Computed values

We ran PET-OMAD-S (machine-learned potential) on face-centered tetragonal In (remark: doubtful) and found that its mean atomic volume is 25.6 Å^3/atom. Measurements on In (I4/mmm) find a volume of 26.02 Å³/atom (diffraction).